ScCoAgZn (Imm2) / HSE12s / volume: 16.7 A^3/atom
CuIn₂SbSe₂ (I4̄m2) / PBEsol / volume: 27.4 A^3/atom
TiSe (P63/mmc) / TM / volume: 16.7 A^3/atom; vs observed: volume = 17.06 Å³/atom (diffraction)
gallium arsenide (P4₂/mnm) / PBEsol / volume: 24.3 A^3/atom; vs observed: GaAs (F-43m): volume = 22.59 Å³/atom (diffraction)
Cs₂BaCd₂Se₄ (C2/m), uniaxial strain ∥ [100]: +1.2% / PBEsol / volume: 34.4 A^3/atom
CuHg₂GaTe₂SeS (P1) / HSE06 / volume: 27.4 A^3/atom
ordered NbMo₀.₅W₀.₅ (Imm2) / PBEsol / volume: 16.3 A^3/atom
Cu2STe (R3m) / BEEF-vdW / volume: 21.8 A^3/atom
wurtzite cadmium selenide / PBEsol / volume: 28.1 A^3/atom; vs observed: volume = 28.05 Å³/atom (diffraction)
Pt₅Au (P4/mmm) / r2SCAN+rVV10 / volume: 15.4 A^3/atom
Tl₂LiIrCl₆ (I4/m) / SG4 / volume: 23.2 A^3/atom
Ta₃Mo₃Sb₂ (R32) / r2SCAN / volume: 17.3 A^3/atom
CsK₂Cu₃As₂ (R3̄m), under 4 GPa / HSE06 / volume: 23.7 A^3/atom
In₄NSb₃ (Amm2) / r2SCAN / volume: 29.4 A^3/atom
Sn2Cd2SeTe3 (Pm) / SevenNet-0 (machine-learned potential) / volume: 34.1 A^3/atom
LaRhNiP2 (I-4m2) / r2SCAN / volume: 16.2 A^3/atom
Pd2AgAu (P2/m) / HSE06 / volume: 16.2 A^3/atom
In2CF2 (P-3m1) / r2SCAN / volume: 13.1 A^3/atom
TiSnPtS₆ (R3), (0001)-plane biaxial strain: +2.4% / rVV10 / volume: 21.7 A^3/atom
MgLaYAl (F4̄3m) / MS1 / volume: 26.8 A^3/atom
rhombohedral lanthanum ferrite, under 2.5 GPa / r2SCAN / volume: 12.0 A^3/atom; vs observed: LaFeO3 (Pnma) at ambient pressure: volume = 12.14 Å³/atom (275 K, diffraction)
ordered Ba₀.₅Ca₀.₅Te (R3̄m) / PBEsol / volume: 36.3 A^3/atom
ZrNbV₂Ge₂ (P4mm) / PBEsol / volume: 15.7 A^3/atom
PbSi₇C₂Ge₆ (Imm2) / HSE06 / volume: 18.8 A^3/atom